Computed values

CsCuC2 [P42/mmc] / B1WC / volume: 27.5 Å³/atom
Pb2SrTe3 [#164] / HSE06 / computed band gap: 1.71 eV
MnOsTa2 [#123] / SOGGA / density of states within about 0.2 eV of the Fermi level: 0.749 states/eV per atom / mean Fermi velocity: 3.182 10⁵ m/s / spin polarisation near the Fermi level: 43.95 % / largest spin moment on one atom: 0.322 μB
Pb2TiSiO6 [P4/mmm] / HSE06 (remark: doubtful: it includes the strain energy of another functional's geometry) / formation energy: -2.12 eV/atom
BaSrNiSbO6 [F-43m] / LDA (remark: doubtful: it includes the strain energy of another functional's geometry) / formation energy: -2.26 eV/atom
DyHS [#187] / HSE06 (remark: doubtful) / computed band gap: 1.92 eV
InPo2Y [#166] / PBEsol / lowest optical phonon at the zone centre (negative if imaginary): 57.38 cm⁻¹
CoPtNi6Si8 [Pm], -3% biaxial strain in the (001) plane, other dimensions held / LDA / density of states within about 0.4 eV of the Fermi level: 0.261 states/eV per atom
NiO6Sr2U [#225] / PBEsol / bulk modulus: 138 GPa
FeMg3O4 [#65] / r²SCAN+rVV10 (remark: not the ground state) / hole mass (harmonic mean over directions): 4.947 m_e / largest spin moment on one atom: 3.505 μB
Heusler FeGaNi2, spins up-up-down-down / mTASK / computed band gap: 0.00 eV
Xe [#69] / rev-vdW-DF2 / energy relative to the hcp structure: 23.84 meV/atom
KAsTe3 [Immm] / LDA / computed band gap: 0.00 eV
FeNaS2 [#122] / HSE06 / net magnetic moment: 0.00 μB/atom
CaK2Mn2Te4 [#8] / PBEsol / net magnetic moment: 0.00 μB/atom
As6Ga5In2P [#160] / r2SCAN / mean electron effective mass: 0.04 m_e
SeSn3Te2 [#139] / PBEsol / lowest optical phonon at the zone centre (negative if imaginary): -43.27 cm⁻¹
FeNiSb [#189] / MACE-MPA-0 (machine-learned potential) (remark: not the ground state) / bulk modulus: 114 GPa
LiAlO2 [P63/mmc], at 12 GPa / MS-B86bl / mean electron effective mass: 0.51 m_e
Cs2F6Fe [#164], spins alternating (10-11) planes / TM / largest spin moment on one atom: 3.257 μB
AlCu2Eu [#166] / HSE06 / net magnetic moment: 1.84 μB/atom
wurtzite InSb [P63mc], +2.25% shear strain between [11-20] and [0001] / HSE06 / computed band gap: 0.31 eV; vs expt.: unstrained InSb (F-43m): band gap 0.16 eV
Al4AsInP4 [#82] / r2SCAN / transverse speed of sound in a polycrystal: 3.829 km/s / elastic Debye temperature: 453.3 K
Ge2O6PbSr [#225] / r2SCAN / computed smallest direct gap: 0.699 eV